{"compound": "tetragonal GdB5C", "space_group": "No. 99", "method": "PBE", "density of states at the Fermi level [states/eV per atom]": 0.346, "spin polarisation near the Fermi level [%]": -46.06, "largest spin moment on one atom [μB]": 6.534}
{"compound": "YTaC2", "space_group": "R-3m", "method": "LDA", "density of states at the Fermi level [states/eV per atom]": 0.166, "mean Fermi velocity [10⁵ m/s]": 5.619}
{"compound": "orthorhombic VRe2Sn", "space_group": "No. 40", "method": "revPBE", "density of states at the Fermi level [states/eV per atom]": 0.838}
{"compound": "alpha-manganese monotelluride", "method": "PBE", "density of states at the Fermi level [states/eV per atom]": 0.092, "largest spin moment on one atom [μB]": 3.867, "expt.": "ordered moment = 5 μB (NiAs type, for Mn)"}
{"compound": "L12 FeNi3", "space_group": "No. 221", "system": "+1% uniaxial strain along [001]", "method": "PBEsol", "density of states at the Fermi level [states/eV per atom]": 0.765, "spin polarisation near the Fermi level [%]": -60.54, "largest spin moment on one atom [μB]": 2.866, "energy relative to the unstrained cell [meV/atom]": 0.616, "uniaxial stress, positive in tension [GPa]": 1.926, "expt.": "unstrained FeNi3 (Pm-3m): ordered moment = 2.75 μB (for Fe, neutron diffraction)"}
{"compound": "orthorhombic Au4PbSnP4", "space_group": "No. 38", "system": "at 2 GPa", "method": "PBE", "density of states at the Fermi level [states/eV per atom]": 0.344}
{"compound": "tetragonal Mn4Co4CN", "space_group": "No. 123", "method": "LDA", "density of states at the Fermi level [states/eV per atom]": 1.240, "spin polarisation near the Fermi level [%]": -20.07, "largest spin moment on one atom [μB]": 1.302}
{"compound": "tetragonal MnFePt2", "space_group": "No. 123", "system": "on the lattice of MnFeNi2", "method": "PBEsol", "remark": "doubtful", "density of states at the Fermi level [states/eV per atom]": 1.033, "mean Fermi velocity [10⁵ m/s]": 3.686, "spin polarisation near the Fermi level [%]": 35.00}
{"compound": "trigonal ZrNbN2", "space_group": "No. 156", "method": "PBE", "density of states at the Fermi level [states/eV per atom]": 0.809, "mean Fermi velocity [10⁵ m/s]": 2.683}
{"compound": "trigonal NbMoSe3S", "space_group": "No. 156", "system": "+1.5% biaxial strain in the (0001) plane", "method": "PBEsol", "density of states at the Fermi level [states/eV per atom]": 0.513}
{"compound": "trigonal ReWS3Se", "space_group": "No. 156", "method": "LDA", "density of states at the Fermi level [states/eV per atom]": 0.507, "largest spin moment on one atom [μB]": 0.341}
{"compound": "Ti4Al2CN", "space_group": "P-3m1", "system": "at 10 GPa", "method": "PBEsol", "density of states at the Fermi level [states/eV per atom]": 0.457}
{"compound": "tetragonal Ba2TiNbO6", "space_group": "No. 123", "method": "PBE", "density of states at the Fermi level [states/eV per atom]": 0.222}
{"compound": "orthorhombic Si5Ge2CSn2", "space_group": "No. 44", "method": "PBEsol", "density of states at the Fermi level [states/eV per atom]": 0.127}
{"compound": "trigonal PbSiGe2", "space_group": "No. 156", "system": "-0.75% biaxial strain in the (0001) plane", "method": "r2SCAN", "density of states at the Fermi level [states/eV per atom]": 0.201}
{"compound": "rhombohedral Ge3C", "space_group": "No. 160", "method": "LDA", "density of states at the Fermi level [states/eV per atom]": 0.141}
{"compound": "cubic copper", "space_group": "No. 225", "method": "r2SCAN", "density of states at the Fermi level [states/eV per atom]": 0.284, "mean Fermi velocity [10⁵ m/s]": 11.55}
{"compound": "ZrTaNbVC4", "space_group": "R3m", "system": "+2% biaxial strain in the (0001) plane", "method": "PBEsol", "density of states at the Fermi level [states/eV per atom]": 0.457, "energy relative to the unstrained cell [meV/atom]": 15.31, "mean in-plane stress, positive in tension [GPa]": 10.86}
{"compound": "InGaSbAs", "space_group": "R3m", "method": "PBE", "density of states at the Fermi level [states/eV per atom]": 0.107}
{"compound": "orthorhombic AuHgGe8", "space_group": "No. 21", "method": "PBE", "remark": "doubtful", "density of states at the Fermi level [states/eV per atom]": 0.337}
{"compound": "monoclinic Al3Sn", "space_group": "No. 12", "method": "PBEsol", "density of states at the Fermi level [states/eV per atom]": 0.437, "mean Fermi velocity [10⁵ m/s]": 11.17}
{"compound": "C54 TiSi2", "space_group": "Fddd", "system": "-1.6% biaxial strain in the (010) plane", "method": "PBE", "density of states at the Fermi level [states/eV per atom]": 0.374, "energy relative to the unstrained cell [meV/atom]": 10.64, "mean in-plane stress, positive in tension [GPa]": -7.601}
{"compound": "CsYGa4H4", "space_group": "P2/m", "method": "r2SCAN", "density of states at the Fermi level [states/eV per atom]": 0.071}
{"compound": "trigonal titanous chloride", "space_group": "No. 162", "method": "vdW-DF-C09", "density of states at the Fermi level [states/eV per atom]": 0.726, "spin polarisation near the Fermi level [%]": 100, "largest spin moment on one atom [μB]": 0.908}